Computed values

## ZrTiN2 (space group R-3m, No. 166)
MACE-MPA-0 (machine-learned potential) results
enthalpy of formation: -1.72 eV atom⁻¹

## SnBiSbTe4 (space group P21/m), sheet, 2 layers
r2SCAN+rVV10 results
computed direct gap Eg,dir: 0.564 eV

## rutile (TiO2), (100) face, thickness t = 11.6 Å
optB86b-vdW results
ionisation energy: 7.80 eV
observed: TiO2 (P42/mnm): ionisation energy = 7.67 eV (single crystal, (110) face, UPS work function plus XPS valence-band edge)

## NiCu5 (space group P4/mmm, No. 123)
PBEsol results
a: 2.505 angstrom
c-axis length: 10.61 angstrom
density: 9.389 g/cc
mean distance to the closest neighbouring atom: 2.488 angstrom
min. internuclear distance: 2.471 angstrom

## Sc2InN3 (space group I4/mmm, No. 139), silicon incorporated on the nitrogen sublattice (next to 4 In and 2 Sc), on 1 of 15 sublattice sites
PBEsol results
remark: doubtful
total magnetization of the cell: 0.991 μB

## In3Al2AsP4 (space group Cm, No. 8)
PBE results
hole conductivity effective mass (directional harmonic mean): 0.427 m0
alloy formation enthalpy from the Imm2 parent compounds In3Al2As5 and In3Al2P5: 5.115 meV atom⁻¹

## CsCl-type MnRh(110) surface, thickness t = 12.7 Å
PBEsol results
mean distance to the closest neighbouring atom: 2.549 angstrom
geometric slab thickness excluding atomic radii: 10.70 angstrom
min. internuclear distance: 2.479 angstrom

## SrCaNi4As4 (space group C2/m), (010) surface, 8.2 Å film
PBEsol results
electron work function: 4.02 eV

## L12 AgAu3
PET-OMat-S (machine-learned potential) results
V/N: 17.9 Å3/atom

## α-MoSi2(001) surface, thickness t = 15.7 Å
PBE results
E_surf: 2.31 J m-2

## GaAlAs2, (11-20) thin film, ~10 Å thick ({110} of the parent cubic lattice), outermost As replaced by P
r2SCAN+D3(BJ) results
EA: 4.39 eV

## CaCu2Si2(100) surface (space group I4/mmm, No. 139), thickness t = 6.1 Å
PBE results
electronic DOS in a window of about ±0.2 eV centered on the Fermi energy: 0.352 states/eV per atom

## Ta3GeSi5 (space group C2, No. 5), neutral tantalum vacancy (10-fold site), 27-atom simulation cell, with respect to the elemental phases
r2SCAN+rVV10 results
remark: doubtful: it includes the strain energy of another functional's geometry
defect formation enthalpy ΔHf: 3.47 eV

## Fe3Co2Ni (space group Cmmm), (010) surface, 11.7 Å film
PBE results
electronic DOS in a window of about ±0.2 eV centered on the Fermi energy: 0.991 states/eV per atom
spin polarization around the Fermi energy: -67.73 %
largest single-site spin moment (m_max): 2.931 μB

## ZrNbCN (space group R3m), (11-20) surface, 4.8 Å film
PBEsol results
remark: doubtful
electronic DOS in a window of about ±0.2 eV centered on the Fermi energy: 0.443 states/eV per atom

## PdTe2 (space group P-3m1), (11-20) surface, 4.0 Å film
r2SCAN results
electronic DOS in a window of about ±0.2 eV centered on the Fermi energy: 0.482 states/eV per atom

## Zr2Ti2Si3Ge (space group P1, No. 1), gallium incorporated on the silicon sublattice (site 2 of 3), on 1 of 12 sublattice sites
PET-OMat-S (machine-learned potential) results
ΔE_sub: 0.30 eV

## Zr2CN (space group R-3m, No. 166)
PBE+SOC results
electronic DOS in a window of about ±0.4 eV centered on the Fermi energy: 0.254 states/eV per atom

## Li4Cl3Br (space group Cmmm, No. 65)
HSE06@PBE results
computed widest band gap in the vicinity of the Fermi level: 6.566 eV
computed energy separation between the highest filled and lowest empty states: 6.566 eV

## Sb4SeS5 (space group Cm)
PBE+D3(BJ) results
V/N: 24.1 Å3/atom

## WSeTe (space group P63mc, No. 186), phosphorus incorporated on the selenium sublattice, on 1 of 8 sublattice sites
SevenNet-0+D3(BJ) (machine-learned potential) results
ΔE_sub: 0.53 eV

## In2S3(10-11) surface (space group R-3c, No. 167), thickness t = 11.0 Å
PBE results
mean distance to the closest neighbouring atom: 2.513 angstrom
geometric slab thickness excluding atomic radii: 10.58 angstrom
min. internuclear distance: 2.441 angstrom

## MoAs2(100) surface (space group C2/m, No. 12), thickness t = 11.8 Å
PBEsol results
computed E_gap: 0.00 eV
observed: bulk MoAs2 (C2/m): band gap = 0 eV (a metal, no gap)

## Ga3AsSb2(11-20) surface (space group P3m1, No. 156), thickness t = 8.5 Å
PBE results
computed direct gap Eg,dir: 0.924 eV

## Zr2SeS3, freestanding sheet
PBE results
hole conductivity effective mass (directional harmonic mean): 0.235 m0

## TiMo3N4 (space group P-6m2), Bi substituting for Mo (site 2 of 2), 1 in 12
r2SCAN results
ΔE_sub: 5.87 eV

## Ag2GeS3(100) surface (space group Cmc21, No. 36), thickness t = 17.5 Å
PBEsol+D3(BJ) results
ionisation energy: 5.61 eV

## NaZnAs (space group P4/nmm), (100) surface, 4.1 Å film
vdW-DF-cx results
computed E_gap: 0.69 eV

## In, (110) thin film, approximately 13 Å thick
PBEsol results
electronic DOS in a window of about ±0.2 eV centered on the Fermi energy: 0.566 states/eV per atom

## L10 PdPt (space group P4/mmm, No. 123), neutral palladium vacancy, 32-atom supercell, Pt-rich conditions
PBE results
remark: doubtful: it includes the strain energy of another functional's geometry
defect formation enthalpy ΔHf: 0.93 eV

## MoWSe4, chromium incorporated on the tungsten sublattice in a sheet, with 25% chromium
PBE results
remark: doubtful
computed widest band gap in the vicinity of the Fermi level: 1.248 eV
computed energy separation between the highest filled and lowest empty states: 1.248 eV

## KBe2BO3F2 (space group R32, No. 155), hydrogen incorporated on the oxygen sublattice, on 1 of 12 sublattice sites
PBEsol results
total magnetization of the cell: 1 μB
largest single-site spin moment (m_max): 0.062 μB